Simulation summary

N3Ta2W [Amm2] was studied in DFT-PBEsol, where its calculated band gap equals 0.00 eV.
Experiment gives unstrained Si (Cmcm) a smallest direct gap of 1.51 eV (single crystal, optical absorption). open-framework silicon (Si24) ([010]–[001] shear strain: +1.12%) was studied in RS-DDH, where its calculated smallest direct gap equals 1.015 eV.